crystal	space group	case	observed	functional	remark	result
Zn₂Be₂MgS₅(112̄0) surface	R3m	t_film = 3.7 Å	-	r2SCAN+D3(BJ)	-	valence band maximum below the vacuum level 6.71 eV
Sn₃Sr₂O₈	C2/m	P_O (site 2 of 3), site fraction 1/16	-	SCAN+rVV10	-	calculated largest gap near EF 0.905 eV; calculated E_LUMO − E_HOMO 0.905 eV
Pb4Sn4Se2Te3S3	Pm	-	-	LDA	doubtful: it includes the strain energy of another functional's geometry	formation energy referenced to the R3m phases of Pb₂Sn₂SeTe₃ and Pb₂Sn₂SeS₃ 49.46 meV per atom
OsBaF₆	R3̄m	-	-	HSE06	-	calculated band gap 2.18 eV
MoCs₂O₂S₂(001) surface	C2/c	t_film = 4.4 Å	-	HSE06	-	calculated direct band gap 3.647 eV
Fe₄Nb₅Si₄	I4/m	V_Si⁰, 26 atoms per supercell	-	r²SCAN	-	density of states within about 0.4 eV of the Fermi energy 0.577 states/eV per atom; spin polarisation near the Fermi level -2.55 %; total spin magnetic moment of the cell 18.5 μB; largest local magnetic moment (spin contribution) 2.642 μB
Al₃Cu₂RhSc₂Zr	Amm2	-	-	vdW-DF3-opt1	doubtful: it includes the strain energy of another functional's geometry	ΔEf -0.61 eV atom⁻¹
Al₄Rh₃Ru	Pmmm	V_Al⁰ (next to 6 Al, 6 Rh and 2 Ru), 32 atoms per supercell	-	HISS	-	density of states within about 0.4 eV of the Fermi energy 0.204 states/eV per atom
Ag₆Sr₂Ba(101̄0) surface	P6/mmm	t_film = 21.4 Å	-	HSE06	-	density of states within about 0.2 eV of the Fermi energy 0.326 states/eV per atom
AgYSeTe	Cmm2	Yᵢ⁰, 32 atoms per supercell	-	HSE06	-	calculated largest gap near EF 1.415 eV; calculated E_LUMO − E_HOMO 0.000 eV
CdAg₃RbC₆N₆	P312	Liᵢ⁰, 34 atoms per supercell	-	mBEEF	-	calculated largest gap near EF 2.650 eV; calculated E_LUMO − E_HOMO 0.000 eV
dicobalt silicide (Co₂Si)	Pnma	Zn_Co (site 2 of 2), site fraction 1/16	-	r²SCAN	-	lattice parameter a 4.886 Å; unit-cell parameter b 3.700 Å; lattice parameter c 7.035 Å; ⟨d⟩ from the doped site to its 13 NNs 2.555 Å; lattice volume change on a per-atom basis 1.531 %
germanium disulfide (GeS₂)	Fdd2	-	-	HSE06	-	calculated direct band gap 3.604 eV
ScBr3	-	Se substituting for Br in a sheet, 16.7% Se	-	r²SCAN	-	valence band maximum below the vacuum level 6.99 eV
AlCr₄(110) surface	I4/m	t_film = 18.1 Å	-	HSE03	-	density of states within about 0.2 eV of the Fermi energy 0.442 states/eV per atom
Al₂Ti	I4₁/amd	Ta_Ti, site fraction 1/8	-	r2SCAN+SOC	doubtful: it includes the strain energy of another functional's geometry	energy of substitution 0.55 eV
ScCo4Zn	F-43m	Al substituting for Zn, 1 in 4	-	HISS	-	density of states within about 0.4 eV of the Fermi energy 0.265 states/eV per atom; spin polarisation near the Fermi level 35.09 %; total spin magnetic moment of the cell 27.89 μB; largest local magnetic moment (spin contribution) 2.086 μB
Zn₂Cd₂S₃Te(112̄0) surface	R3m	t_film = 8.1 Å	-	HSE06	-	E_vac − E_CBM 3.59 eV
Zr4Ru	I4/m	(110) surface, 11.0 Å film	-	r²SCAN	-	γ_surf 1.61 J m⁻²
Pb₂CsCl₅	Immm	-	Pb2CsCl5 (I4/mcm): optical gap 4.46 eV (powder, diffuse reflectance onset)	PBEsol+D3	-	calculated largest gap near EF 3.265 eV; calculated E_LUMO − E_HOMO 3.265 eV
Au₂VNb₂	I4/mmm	Nb_Au⁰, vs. pure elements, 25 atoms/cell	-	PET-MAD-S 1.6 (machine-learned potential)	-	E_f 0.96 eV
SnMg₃Se₄(100) surface	I4̄2m	t_film = 12.3 Å	-	MS0	doubtful: it includes the strain energy of another functional's geometry	γ_surf 0.80 J m⁻²
M'-YTaO4	P2/c	Na substituting for Ta, 25% Na	-	HLE16	-	total spin magnetic moment of the cell 4 μB; largest local magnetic moment (spin contribution) 0.803 μB
PbHgO₃(112̄0) surface	R3̄	t_film = 5.8 Å	-	SCAN	-	valence band maximum below the vacuum level 7.14 eV